Na3As-type trisodium antimonide, +1.6% (0001) biaxial strain by DFT-PBE => lowest optical phonon at the zone centre (negative if imaginary) 43.32 cm⁻¹
CaPd5 in No. 191 by MACE-MPA-0 (machine-learned potential) => elastic constant C44 42.87 GPa, Poisson's ratio (Hill average) 0.311, longitudinal speed of sound in a polycrystal 4.381 km/s, transverse speed of sound in a polycrystal 2.294 km/s, elastic Debye temperature 288.2 K
Rb4Ca3CdCl12 in No. 229, ε_[001] = -0.75%, uniaxial by DFT-PBEsol (remark: doubtful) => hole mass (harmonic mean over directions) 1.514 m_e
FePt2Ni5 in No. 123, ε_biax = +1.5% in the (001) plane, all other strains zero by PET-OMat-S (machine-learned potential) => energy relative to the unstrained cell 6.122 meV/atom, mean in-plane stress, positive in tension 5.417 GPa
ordered Sn0.5Ge0.5Se in No. 123 by DFT-r2SCAN => formation energy -0.23 eV/atom
ordered Ta1.5Nb0.5S5 in No. 99 by DFT-r2SCAN (remark: doubtful: it includes the strain energy of another functional's geometry) => formation energy -0.61 eV/atom
Ca4ZnO5 in No. 87 by rigid-ion Morse (force field) => lowest optical phonon at the zone centre (negative if imaginary) -146.9 cm⁻¹
LiPb2ReO6 in No. 225 by DFT-PBEsol => density 9.514 g/cm³, mean distance to the nearest neighbour 2.086 Å, lattice constant a 7.890 Å, mean distance from the Li site to its 6 nearest neighbours 2.056 Å
Li2AgNbO4 in No. 187, at 8 GPa by DFT-PBEsol => volume 11.5 Å³/atom
InGa2Al2As5 in Imm2 by DFT (LDA) => calculated smallest direct gap 0.245 eV
TaWSe4, 2D form by DFT-PBE => density of states within about 0.2 eV of the Fermi level 0.544 states/eV per atom
lithium indate (LiInO2) in No. 166, ε_[0001] = -1.5%, uniaxial by LAK => calculated smallest direct gap 3.366 eV
ordered Hf0.5Zr0.5N in No. 51, -1.2% (010) biaxial strain by DFT-r2SCAN => volume 11.6 Å³/atom
Ru11Pt in No. 25 by DFT-PBE => volume 13.9 Å³/atom
O3-type NaRuO2, ε_[0001] = -4.5%, uniaxial by DFT-PBE => magnetic moment 0.25 μB/atom
hydrogen chloride (HCl) in No. 36 by rev-vdW-DF2 (remark: doubtful) => volume 18.7 Å³/atom [expt.: volume = 19.77 Å³/atom (diffraction)]